Calculated properties

tetragonal Ti5N4 in I4/m, No. 87 | r2SCAN+DMFT at 600 K with no U on the anions | ratio of DMFT to DFT optical spectral weight up to 0.5 eV 97 % | DMFT luminous transmittance of a 10 nm thick film 30.4 % | DMFT-calculated solar-weighted absorptance of the optically smooth metal 36 % | α_DMFT(λ = 633 nm) 81.5 per μm | DMFT reflectance at 633 nm 69 % | E_g from paramagnetic DMFT optics 0.0 eV
rhombohedral MgTi2O4 in R3m, No. 160 | r2SCAN+DMFT at 600 K with no U on the anions | ratio of DMFT to DFT optical spectral weight up to 0.5 eV 76 % | visible light transmittance of a 10 nm metal film (DMFT) 91 % | DMFT solar absorptance of a flat surface 72.3 % | α_DMFT(λ = 5000 nm) 21.8 per μm | DMFT reflectance at 5000 nm 86 % | E_g from paramagnetic DMFT optics 0.0 eV
orthorhombic HfTiN in Cmmm, No. 65 | r2SCAN+DMFT at 600 K with no U on the anions | ratio of DMFT to DFT optical spectral weight up to 0.5 eV 98 % | visible light transmittance of a 10 nm metal film (DMFT) 29 % | DMFT solar absorptance of a flat surface 48 % | α_DMFT(λ = 5000 nm) 35.2 per μm | DMFT reflectance at 5000 nm 89 % | E_g from paramagnetic DMFT optics 0.0 eV
tetragonal Ni2N (dinickel nitride) in P4/mmm, No. 123 | r2SCAN+DMFT at 600 K with no U on the anions | ratio of DMFT to DFT optical spectral weight up to 0.5 eV 84 % | visible light transmittance of a 10 nm metal film (DMFT) 32 % | DMFT solar absorptance of a flat surface 39.8 % | α_DMFT(λ = 5000 nm) 41.8 per μm | DMFT reflectance at 5000 nm 94 % | E_g from paramagnetic DMFT optics 0.0 eV
rhombohedral TlNi2SbO6 in R3, No. 146 | r2SCAN+DMFT at 600 K with no U on the anions (remark: as a metal, which may be false) | ratio of DMFT to DFT optical spectral weight up to 0.5 eV 5 % | visible light transmittance of a 10 nm metal film (DMFT) 74 % | DMFT-calculated solar-weighted absorptance of the optically smooth metal 81 % | α_DMFT(λ = 633 nm) 8.4 per μm | DMFT reflectance at 633 nm 20 % | paramagnetic-phase gap from DMFT optics 0.0 eV
Al2Ti7O15 in C2/m | r2SCAN+DMFT at 600 K with no U on the anions | ratio of DMFT to DFT optical spectral weight up to 0.5 eV 59 % | visible light transmittance of a 10 nm metal film (DMFT) 91 % | DMFT solar absorptance of a flat surface 80.5 % | α_DMFT(λ = 5000 nm) 14.7 per μm | DMFT reflectance at 5000 nm 66 % | E_g from paramagnetic DMFT optics 0.0 eV
monoclinic Ag2NiO2 in C2/m, No. 12 | r2SCAN+DMFT at 600 K with no U on the anions | ratio of DMFT to DFT optical spectral weight up to 0.5 eV 67 % | DMFT luminous transmittance of a 10 nm thick film 45.1 % | DMFT-calculated solar-weighted absorptance of the optically smooth metal 53 % | α_DMFT(λ = 633 nm) 40.5 per μm | DMFT reflectance at 633 nm 40 % | E_g from paramagnetic DMFT optics 0.0 eV; vs measured: band gap 0 eV (a metal, no gap)
LiTiO2 in Fd-3m | r2SCAN+DMFT at 600 K with no U on the anions | ratio of DMFT to DFT optical spectral weight up to 0.5 eV 80 % | visible light transmittance of a 10 nm metal film (DMFT) 93 % | DMFT solar absorptance of a flat surface 61.9 % | α_DMFT(λ = 5000 nm) 27.3 per μm | DMFT reflectance at 5000 nm 91 % | E_g from paramagnetic DMFT optics 0.0 eV
rhombohedral BiNi2InO6 in R3, No. 146 | r2SCAN+DMFT at 600 K with no U on the anions (remark: as a metal, which may be false) | ratio of DMFT to DFT optical spectral weight up to 0.5 eV 9 % | visible light transmittance of a 10 nm metal film (DMFT) 72 % | DMFT-calculated solar-weighted absorptance of the optically smooth metal 80 % | α_DMFT(λ = 633 nm) 10.3 per μm | DMFT reflectance at 633 nm 19 % | paramagnetic-phase gap from DMFT optics 0.0 eV
ScTiN2 in R-3m | r2SCAN+DMFT at 600 K with no U on the anions | ratio of DMFT to DFT optical spectral weight up to 0.5 eV 97 % | visible light transmittance of a 10 nm metal film (DMFT) 75 % | DMFT solar absorptance of a flat surface 44.6 % | α_DMFT(λ = 5000 nm) 55.0 per μm | DMFT reflectance at 5000 nm 96 % | E_g from paramagnetic DMFT optics 0.0 eV
Na2CuO2 in Immm | r2SCAN+DMFT at 600 K with no U on the anions (remark: as a metal, which may be false) | ratio of DMFT to DFT optical spectral weight up to 0.5 eV 102 % | DMFT luminous transmittance of a 10 nm thick film 62.9 % | DMFT-calculated solar-weighted absorptance of the optically smooth metal 76 % | α_DMFT(λ = 633 nm) 24.6 per μm | DMFT reflectance at 633 nm 26 % | E_g from paramagnetic DMFT optics 0.0 eV
K2NiF4-type Sr2CoO4 | r2SCAN+DMFT at 600 K with no U on the anions | ratio of DMFT to DFT optical spectral weight up to 0.5 eV 84 % | DMFT luminous transmittance of a 10 nm thick film 74.2 % | DMFT-calculated solar-weighted absorptance of the optically smooth metal 68 % | α_DMFT(λ = 633 nm) 23.1 per μm | DMFT reflectance at 633 nm 28 % | E_g from paramagnetic DMFT optics 0.0 eV
cubic Ti3AuO in Pm-3m, No. 221 | r2SCAN+DMFT at 600 K with no U on the anions | ratio of DMFT to DFT optical spectral weight up to 0.5 eV 91 % | visible light transmittance of a 10 nm metal film (DMFT) 27 % | DMFT solar absorptance of a flat surface 43.1 % | α_DMFT(λ = 5000 nm) 29.6 per μm | DMFT reflectance at 5000 nm 86 % | E_g from paramagnetic DMFT optics 0.0 eV
Ti4O5 in I4/m | r2SCAN+DMFT at 600 K with no U on the anions | ratio of DMFT to DFT optical spectral weight up to 0.5 eV 83 % | visible light transmittance of a 10 nm metal film (DMFT) 60 % | DMFT solar absorptance of a flat surface 27.8 % | α_DMFT(λ = 5000 nm) 37.9 per μm | DMFT reflectance at 5000 nm 88 % | E_g from paramagnetic DMFT optics 0.0 eV
hexagonal ZnTi4N3 in P6_3/mmc, No. 194 | r2SCAN+DMFT at 600 K with no U on the anions | ratio of DMFT to DFT optical spectral weight up to 0.5 eV 97 % | visible light transmittance of a 10 nm metal film (DMFT) 30 % | DMFT solar absorptance of a flat surface 40.2 % | α_DMFT(λ = 5000 nm) 28.8 per μm | DMFT reflectance at 5000 nm 85 % | E_g from paramagnetic DMFT optics 0.0 eV
orthorhombic MgTi4N5 in Immm, No. 71 | r2SCAN+DMFT at 600 K with no U on the anions | ratio of DMFT to DFT optical spectral weight up to 0.5 eV 90 % | DMFT luminous transmittance of a 10 nm thick film 73.9 % | DMFT-calculated solar-weighted absorptance of the optically smooth metal 45 % | α_DMFT(λ = 633 nm) 35.2 per μm | DMFT reflectance at 633 nm 47 % | E_g from paramagnetic DMFT optics 0.0 eV
Magnéli phase tetratitanium heptoxide | r2SCAN+DMFT at 600 K with no U on the anions | ratio of DMFT to DFT optical spectral weight up to 0.5 eV 68 % | visible light transmittance of a 10 nm metal film (DMFT) 90 % | DMFT solar absorptance of a flat surface 78.2 % | α_DMFT(λ = 5000 nm) 13.6 per μm | DMFT reflectance at 5000 nm 70 % | E_g from paramagnetic DMFT optics 0.0 eV; vs measured: Ti4O7 (phase not stated): optical gap 0.25 eV (low-temperature phase, approximate, optical absorption onset)
epsilon-dititanium nitride | r2SCAN+DMFT at 600 K with no U on the anions | ratio of DMFT to DFT optical spectral weight up to 0.5 eV 93 % | DMFT luminous transmittance of a 10 nm thick film 25 % | DMFT-calculated solar-weighted absorptance of the optically smooth metal 47 % | α_DMFT(λ = 633 nm) 58.3 per μm | DMFT reflectance at 633 nm 51 % | E_g from paramagnetic DMFT optics 0.0 eV
NaTi8O13 in R-3 | r2SCAN+DMFT at 600 K with no U on the anions | ratio of DMFT to DFT optical spectral weight up to 0.5 eV 89 % | visible light transmittance of a 10 nm metal film (DMFT) 82 % | DMFT solar absorptance of a flat surface 52.7 % | α_DMFT(λ = 5000 nm) 10.5 per μm | DMFT reflectance at 5000 nm 62 % | E_g from paramagnetic DMFT optics 0.0 eV
HfTi4N4 in I4/m | r2SCAN+DMFT at 600 K with no U on the anions | ratio of DMFT to DFT optical spectral weight up to 0.5 eV 94 % | visible light transmittance of a 10 nm metal film (DMFT) 29 % | DMFT solar absorptance of a flat surface 37 % | α_DMFT(λ = 5000 nm) 38.8 per μm | DMFT reflectance at 5000 nm 91 % | E_g from paramagnetic DMFT optics 0.0 eV
orthorhombic Ti3CN2 in Immm, No. 71 | r2SCAN+DMFT at 600 K with no U on the anions | ratio of DMFT to DFT optical spectral weight up to 0.5 eV 94 % | DMFT luminous transmittance of a 10 nm thick film 59.9 % | DMFT-calculated solar-weighted absorptance of the optically smooth metal 42 % | α_DMFT(λ = 633 nm) 29.9 per μm | DMFT reflectance at 633 nm 30 % | E_g from paramagnetic DMFT optics 0.0 eV
triclinic ScTi9N10 in P-1, No. 2 | r2SCAN+DMFT at 600 K with no U on the anions | ratio of DMFT to DFT optical spectral weight up to 0.5 eV 92 % | DMFT luminous transmittance of a 10 nm thick film 73 % | DMFT-calculated solar-weighted absorptance of the optically smooth metal 29 % | α_DMFT(λ = 633 nm) 52.7 per μm | DMFT reflectance at 633 nm 78 % | E_g from paramagnetic DMFT optics 0.0 eV
tetragonal Ti4TaN4 in I4/m, No. 87 | r2SCAN+DMFT at 600 K with no U on the anions | ratio of DMFT to DFT optical spectral weight up to 0.5 eV 98 % | visible light transmittance of a 10 nm metal film (DMFT) 24 % | DMFT solar absorptance of a flat surface 37.6 % | α_DMFT(λ = 5000 nm) 32.7 per μm | DMFT reflectance at 5000 nm 88 % | E_g from paramagnetic DMFT optics 0.0 eV
monoclinic ZnTi5N6 in C2/m, No. 12 | r2SCAN+DMFT at 600 K with no U on the anions | ratio of DMFT to DFT optical spectral weight up to 0.5 eV 91 % | DMFT luminous transmittance of a 10 nm thick film 71.6 % | DMFT-calculated solar-weighted absorptance of the optically smooth metal 46 % | α_DMFT(λ = 633 nm) 33.9 per μm | DMFT reflectance at 633 nm 43 % | E_g from paramagnetic DMFT optics 0.0 eV